First-principles data

| formula | symmetry | theory | cell volume per atom [Å³/atom] | experimental value |
|---|---|---|---|---|
| CsCl-type RhGa | - | r2SCAN+rVV10 | 13.4 | volume = 13.55 Å³/atom (diffraction) |
| Bi7TaSi8O28 | P1 | r2SCAN | 13.8 | - |
| dysprosium rhodium boride (Dy2Rh6B) | Fm-3m | r2SCAN | 15.0 | - |
| copper gallium silicide (Cu12GaSi3) | P4/mmm | r2SCAN | 11.8 | - |
| hexagonal Sc3In | - | r2SCAN | 23.1 | volume = 23.13 Å³/atom (diffraction) |
| Pd-Sn compound Pd5Sn | Cmme | r2SCAN | 15.7 | - |
| AsSe2S | P1 | r2SCAN | 31.1 | - |
| La5Sb3 | P63/mcm | r2SCAN+rVV10 | 32.7 | - |
| hafnium silicide (Hf5Si3) | P6_3/mcm | PBEsol | 18.0 | - |
| lead titanium vanadium oxide (Pb8Ti7VO24) | Pm-3m | HSE06 | 12.0 | - |
| BiSbSeBr | R-3m | r2SCAN+rVV10 | 32.5 | - |
| iron zirconium nitride (FeZr31N32) | Pm-3m | r2SCAN | 12.0 | - |